First-principles data

At the DFT-r2SCAN level, Pt3Ge2 [Cmcm] shows an average volume per atom of 16.2 Å^3/atom. In the lab, Pt3Ge2 (Pnma) shows a volume of 15.83 Å³/atom (diffraction). At the DFT-PBEsol level, La$_{3}$P$_{2}$Se [C2/m] shows an average volume per atom of 26.9 Å^3/atom. At the DFT-PBEsol level, scheelite-type ScVO4 [I41/a] shows an average volume per atom of 10.3 Å^3/atom. Experimentally, ScVO4 (I41/amd) has a volume of 11.72 Å³/atom (diffraction). At the DFT-r2SCAN level, AlIn2Te2S2 [Cm] shows an average volume per atom of 25.5 Å^3/atom. At the MACE-MPA-0 (machine-learned potential) level, In$_{2}$CO [R-3m] shows an average volume per atom of 15.4 Å^3/atom. According to DFT-r2SCAN, BaZnGa$_{2}$Al [I-4m2] (-1% uniaxial strain along [001]) has an average volume per atom of 22.0 Å^3/atom. At the DFT-r2SCAN level, Ba$_{3}$SrTa$_{2}$O$_{9}$ [P-3m1] (+1.2% biaxial strain in the (10-10) plane) shows an average volume per atom of 15.8 Å^3/atom. When unstrained Ba3SrTa2O9 (P63/mmc) is measured, the volume is 16.34 Å³/atom (diffraction). According to r2SCAN+D3(BJ), As$_{4}$Te$_{3}$SeCl$_{4}$ [P1] has an average volume per atom of 26.7 Å^3/atom. At the r2SCAN+D3(BJ) level, GaAs (gallium monoarsenide) shows an average volume per atom of 22.6 Å^3/atom. Experimentally, GaAs (F-43m) has a volume of 22.59 Å³/atom (diffraction). At the DFT-PBEsol level, BaSrIn$_{4}$O$_{8}$ [Pm] shows an average volume per atom of 15.1 Å^3/atom. At the HSEsol level, NaBiSeTe [R3m] shows an average volume per atom of 28.9 Å^3/atom. According to HSE03, GaIn3N4 [Pmn21] has an average volume per atom of 14.4 Å^3/atom. According to MACE-MPA-0 (machine-learned potential), CaGeC [P4/nmm] has an average volume per atom of 18.2 Å^3/atom. According to DFT-HSE06, NbZrCu2 [P4mm] has an average volume per atom of 16.3 Å^3/atom. According to PET-MAD-S 1.6 (machine-learned potential), KNa2VO4 [I-42m] has an average volume per atom of 14.9 Å^3/atom. At the DFT-r2SCAN level, HgZn$_{7}$S$_{8}$ [P3m1] shows an average volume per atom of 20.3 Å^3/atom. According to DFT-PBEsol, CuAg$_{2}$In [I4/mmm] has an average volume per atom of 16.4 Å^3/atom. At the PET-OMat-S (machine-learned potential) level, SnSiGe$_{2}$ [Fmm2] (+4.5% biaxial strain in the (010) plane) shows an average volume per atom of 28.9 Å^3/atom. According to AM05, Cd$_{4}$AsP$_{7}$ [P2] has an average volume per atom of 22.0 Å^3/atom. At the DFT-HSE06 level, AgInSe2O8 [C2/m] shows an average volume per atom of 15.6 Å^3/atom. According to TM, IrPt$_{4}$Al$_{5}$ [P4/m] has an average volume per atom of 14.1 Å^3/atom. According to DFT-HSE06, Hg4SSe2Te [P2/m] has an average volume per atom of 24.0 Å^3/atom. At the GFN1-xTB (tight binding) level, rock-salt indium monophosphide [Fm-3m] (+1% biaxial strain in the (110) plane) shows an average volume per atom of 20.3 Å^3/atom. Measurements on unstrained InP (F-43m) find a volume of 25.03 Å³/atom (diffraction). At the DFT-PBEsol level, KNaTl$_{2}$I$_{4}$ [P2/m] (-3% uniaxial strain along [100]) shows an average volume per atom of 39.3 Å^3/atom. According to DFT-PBEsol, Pb$_{4}$ZnS$_{3}$Se$_{2}$ [I4mm] has an average volume per atom of 25.1 Å^3/atom. At the WC level, ZrAuZn$_{2}$ [Fm-3m] shows an average volume per atom of 16.2 Å^3/atom. According to PBEsol+D3(BJ), B19 AuCd has an average volume per atom of 17.5 Å^3/atom. Experimentally, it has a volume of 18.27 Å³/atom (diffraction). According to PET-OMat-S (machine-learned potential), Mg$_{5}$S$_{2}$SeTe$_{2}$ [Cm] has an average volume per atom of 27.9 Å^3/atom. According to rigid-ion Morse (force field), Mg$_{2}$Zn$_{3}$O$_{5}$ [I-4m2] (at 3 GPa) has an average volume per atom of 11.6 Å^3/atom. According to rVV10, Si$_{2}$TiS$_{3}$Se$_{3}$ [P3m1] has an average volume per atom of 20.6 Å^3/atom. According to DFT-PBEsol, ZnPbO$_{3}$ [R32] has an average volume per atom of 12.3 Å^3/atom. At the DFT-PBEsol level, In7NAs6 [R3m] shows an average volume per atom of 26.3 Å^3/atom.